[r²SCAN] Cs3(O2)2 (#43): ρ_calc = 4.36 g/cc, decomposition energy (negative if stable) = -4 meV per atom, cohesive energy = 2.98 eV/atom, density of states at the Fermi level = 0.48 per eV per atom
[r²SCAN] SrPt2 (Fd-3m), (111) surface: vacuum work function = 2.67 eV
[r²SCAN+rVV10] CaMg8Cu4 (#139): heat of formation = -0.06 eV/atom
[r²SCAN] CoIrBe2(331) (#225): vacuum work function = 4.82 eV
[r²SCAN] La5Zr3N8 (R-3m): calculated band gap = 0.00 eV
[r²SCAN] Ba4Pt (#10): volume = 54.3 Å^3/atom
[r²SCAN] Mg2MnIr5B2(100) (#127): hydrogen adsorption energy calculated with the r²SCAN functional = -1.09 eV, DFT-r2SCAN CO adsorption energy = -2.846 eV, r2SCAN adsorption energy of H relative to that of CO = 1.76 eV
[r²SCAN] LaCoGe (#129), no spin: heat of formation = -0.54 eV/atom
[r²SCANh] Sr7Mg16CdP16 (#8): volume = 22.9 Å^3/atom
[G0W0 with the Bethe-Salpeter equation (from r²SCAN)] SrZnO2 (Pnma): calculated optical energy gap from BSE on top of G0W0 = 4.15 eV, G0W0-BSE energy of the first direct exciton = 4.15 eV, calculated electron–hole binding energy counted in the optical gap E_opt = 0.32 eV [observed: SrZnO2 (Pnma): band gap = 3.95 eV (nanostructure, optical absorption edge)]
[r²SCAN] Ca16ScAl23O52 (#82): heat of formation = -3.28 eV/atom
[RPBE] Ni2CuB(20-1) (#12), no spin: vacuum work function = 4.64 eV